In2O3 (#58) by GGA-PBEsol (remark: without LO-TO splitting) => top optical phonon 907 cm⁻¹ [experimental value: In2O3 (Ia-3): highest zone-centre phonon 636 cm⁻¹ (at 10 K, by Raman spectroscopy, on a single crystal)]
ilmenite-type ZnMnO3 by GAM => largest spin moment on one atom 3.176 μB
Fe2Ga2S5 (#164), +2.4% uniaxial strain along [11-20], other dimensions held by LDA (remark: not the ground state) => net moment 0.8 μB per atom
BaIn2P2 (R-3m) by r²SCAN (remark: without LO-TO splitting) => top optical phonon 268 cm⁻¹
ordered CdS0.5Te0.5 (#166), at 2 GPa by r²SCAN => calculated band gap 0.0 eV
Pb5SSe3Te (I4mm), -1.5% uniaxial strain along [001] by r²SCAN (remark: without LO-TO splitting) => top optical phonon 198 cm⁻¹
Hf2SnS3Se3 (#156) by r2SCAN+rVV10 => volume 24 Å³ per atom
Ti2Co3NiAl6 (#107) by GGA-PBEsol => energy of formation -0.5 eV per atom
Y4AgAl3 (I4/mmm) by PET-OMat-S (machine-learned potential) => lowest optical phonon at the zone centre (negative if imaginary) 45.84 cm⁻¹
Rh10SnPb (#12) by HSE => density of states within about 0.4 eV of the Fermi level 0.781 states/eV per atom
ZnAl2SnO6 (#146) by r²SCAN => static permittivity 12
SrFe2F6 (#162) by r²SCAN => density 3.973 g/cm³, mean distance to the nearest neighbour 2.108 Å, lattice constant a 5.283 Å, lattice constant c 5.418 Å, mean distance from the Fe site to its 6 nearest neighbours 2.069 Å
CsRbH4As2 (Pm) by MACE-MPA-0+D3(BJ) (machine-learned potential) (remark: without LO-TO splitting) => top optical phonon 2033 cm⁻¹
SrHg2Si2 (#139) by LAK => density of states within about 0.2 eV of the Fermi level 0.318 states/eV per atom
Mg2Sc2Cu (#139), -1.5% uniaxial strain along [100] by GGA-PBEsol (remark: without LO-TO splitting) => top optical phonon 259 cm⁻¹
HfGaAl2 (#139) by PET-OMat-S (machine-learned potential) (remark: without LO-TO splitting) => top optical phonon 305 cm⁻¹